First-principles data

Experimentally, VO2 (Pnma) has a volume of 11.21 Å³/atom (diffraction). paramontroseite VO2 (space group Pnma) was studied in r²SCAN, where its cell volume per atom equals 10.6 Å³/atom.